Calculated properties

At the HSE06 level, Pb2HgS2Cl2 (C2/m) (+1% biaxial strain in the (001) plane) shows a calculated electronic band gap of 3.04 eV.
According to LDA, ZrFe2Pd9 (P4/mmm) has a DOS within ~0.4 eV of EF of 0.915 states/eV per atom, a spin polarization P close to the Fermi level of -39.17 % and a largest local spin magnetic moment μ_spin of 3.233 Bohr magnetons.
According to PBEsol, Ni2Ag2In5Bi (P3m1) (at 2 GPa) (remark: doubtful) has a DOS within ~0.2 eV of EF of 0.461 states/eV per atom.
At the B3PW91 level, W2Mo2Se3Te5 (Cm) (at 2 GPa) shows a calculated smallest valence-to-conduction band gap at the same k-point of 1.858 eV.
At the r2SCAN level, Ba3SrFe2O9 (P-3m1) shows a net magnetic moment μ of 0.00 μB per atom.
At the HSE06 level, In4AlP3Sb2 (Imm2) (on the lattice of In4AlAs3Sb2) shows a calculated electronic band gap of 0.40 eV.
According to PET-OMat-S (machine-learned potential), Ag2CdSnSe2Te2 (C2) has a total energy with respect to the Fmm2-ordered phase of -4.287 meV atom⁻¹.
At the r2SCAN level, TaNbC2 (P-6m2) (at 5 GPa) shows a volume of 11.0 Å³ per atom.
According to r2SCAN, Co2Pt2NiAl (C2/m) (+3% uniaxial strain along [001]) (remark: doubtful: the cells may be in different spin or electronic states, so their differences needn't come from the stated change) has a DOS within ~0.2 eV of EF of 0.851 states/eV per atom, a spin polarization P close to the Fermi level of -62.37 % and a largest local spin magnetic moment μ_spin of 1.896 Bohr magnetons.
At the AM05 level, Nb2Co3Al3 (P4mm) (+2.25% uniaxial strain along [110], other dimensions held) shows a DOS within ~0.2 eV of EF of 0.729 states/eV per atom.
At the PBEsol level, GePbC2 (P3m1) shows a DOS within ~0.4 eV of EF of 0.127 states/eV per atom.
At the PET-OMat-S (machine-learned potential) level, Co2Rh3NiAl6 (Pm) shows a ΔEf of -0.83 eV per atom.
At the r2SCAN level, SrCu3 (R-3m) shows a DOS within ~0.2 eV of EF of 0.355 states/eV per atom and a Fermi velocity averaged over the Fermi surface of 6.734 10⁵ m/s.
According to LDA, W2FePt9 (P4/mmm) has a volume of 14.6 Å³ per atom.
At the BEEF-vdW level, Cu5AuAg2In6Sn2 (Fmm2) (+2.4% biaxial strain in the (010) plane, other dimensions held) shows a calculated electronic band gap of 0.00 eV.
At the PBEsol level, β-WB (Cmcm) (+1.6% uniaxial strain along [010], other dimensions held) shows a DOS within ~0.2 eV of EF of 0.418 states/eV per atom, a Fermi velocity averaged over the Fermi surface of 6.442 10⁵ m/s, a strain energy per atom of 4.252 meV atom⁻¹ and a tension-positive uniaxial stress of 8.053 GPa.
According to HSE06, CsLiCdSe2 (P2/c) has a total energy with respect to the I-4m2-ordered phase of 11.25 meV atom⁻¹.
According to r2SCAN, Nb2CrMn3Ir6 (C2/m) (remark: doubtful: it relaxed to a cell whose proportions differ from the given one's by over 8%) has a net magnetic moment μ of 1.26 μB per atom.
According to HSE06+D3(BJ), C22H32S4 (P-1) has an effective mass of electrons of 2.34 mₑ.
According to PBEsol+DMFT, W3CrB4 (Imm2) (-0.75% uniaxial strain along [100]) has a long-time d-shell moment in the paramagnet (maximum over sites) of 0.504 Bohr magnetons, a largest equal-time local magnetic moment of any d shell of 1.961 Bohr magnetons and a quasiparticle mass enhancement factor m*/mb of 1.222.
At the PBEsol level, NbTa2VC3 (R3m) shows a ΔEf of -0.59 eV per atom.
According to r²SCAN-L, MgLaAgSn2 (I-4m2) has a volume of 25.6 Å³ per atom.
At the r2SCAN level, Ta5Sn (Cmmm) shows a cell length a of 4.618 Å, a cell length b of 13.74 Å, a lattice constant c of 3.499 Å, a calculated density of 15.31 g/cm^3 and a mean nearest-neighbor separation of 2.850 Å.
At the PBEsol level, RbAlP (C2/m) (-1.6% uniaxial strain along [010]) shows an effective mass of electrons of 0.43 mₑ.
At the GW (G₀W₀@r²SCAN) level, HfTi2S6 (P-31m) shows a calculated electronic band gap of 1.20 eV.
According to PBEsol, Co2Zn2Ni3 (R3m) has a calculated density of 9.005 g/cm^3, a mean nearest-neighbor separation of 2.457 Å, a cell length a of 2.504 Å, a lattice constant c of 43.25 Å and a mean distance d_avg of the 12 nearest atoms from the Zn site of 2.579 Å.
According to r²SCAN+rVV10, simple cubic Bi has a volume of 34.0 Å³ per atom. Measurements on Bi (R-3m) find a volume of 35.07 Å³/atom (78 K, diffraction).
According to AM05, D019 Co3Mo (P63/mmc) has a volume of 11.0 Å³ per atom. Experiment gives Co3Mo (P63/mmc) a volume of 11.69 Å³/atom (diffraction).
According to HSE06+D3, HgN3 (P21/c) (at 1 GPa) has a volume of 16.4 Å³ per atom.
At the r2SCAN level, TaCu2 (Immm) shows a ΔEf of 0.14 eV per atom.
At the HSE06 level, Ta4Mn (I4/m) shows a DOS within ~0.2 eV of EF of 0.597 states/eV per atom, a Hill shear modulus of 83.07 GPa, a modulus of elasticity (Hill average) of 221.0 GPa, a single-crystal elastic constant C11 of 317.2 GPa, a single-crystal elastic constant C12 of 163.3 GPa and a single-crystal elastic constant C13 of 166.3 GPa.
According to OFR2, ZrTa3Sn2 (Fmm2) (remark: doubtful: it includes the strain energy of another functional's geometry) has a ΔEf of 0.10 eV per atom.